Computed values

Formula & Symmetry & Case & Method & Remark & Average volume per atom [Å^3/atom] & experimental value \\
\hline
Ga$_2$In$_2$PSb$_3$ & R3m & - & r2SCAN meta-GGA & - & 30 & - \\
lanthanum molybdenum iron germanide (La$_2$MoFeGe$_2$) & P$\bar{4}$m2 & - & SevenNet-0 (machine-learned potential) & doubtful: it relaxed to a cell whose proportions differ from the given one's by over 8% & 22 & - \\
WMo3S8 & Cm & +1% uniaxial strain along [010] & GFN1-xTB (tight binding) & doubtful: it relaxed to a cell whose proportions differ from the given one's by over 8% & 18 & - \\
WMoO6 & P4mm & +1% biaxial strain in the (001) plane & MACE-MPA-0 (machine-learned potential) & - & 15 & - \\
CdSiAsF & P3m1 & - & rev-vdW-DF2 & - & 20 & - \\
lead zirconium titanium oxide (Pb$_2$ZrTiO$_6$) & Imm2 & - & LDA+U & - & 13 & - \\
Al$_2$Ga$_2$P$_3$As & Pm & - & GFN1-xTB (tight binding) & - & 22 & - \\
SbF$_3$ & Fm$\bar{3}$m & - & DFT-LDA & - & 11 & SbF3 (Ama2): volume 16.76 Å³/atom (diffraction) \\